* Zn6SeTe5 [P1]: Stillinger-Weber (force field) volume 27.4 Å³/atom
* AlIn₅N₆ [P31m]: MACE-MPA-0+D3(BJ) (machine-learned potential) volume 14.7 Å³/atom
* zinc monoselenide: rSCAN volume 22.6 Å³/atom [measured: volume = 22.55 Å³/atom (diffraction)]
* SnTaS₄ [P2/m]: DFT-LDA volume 20.5 Å³/atom
* PbSnMgBr₆ [P312]: PET-MAD-S 1.6+D3(BJ) (machine-learned potential) volume 31.5 Å³/atom
* In₂RbCsBr₃F₃ [R3m]: GGA-PBEsol volume 27.6 Å³/atom
* InN [F-43m]: GGA-PBE volume 16.5 Å³/atom [measured: InN (P63mc): volume = 15.39 Å³/atom (diffraction)]
* LaYO3 [P3m1]: GGA-PBEsol volume 14.6 Å³/atom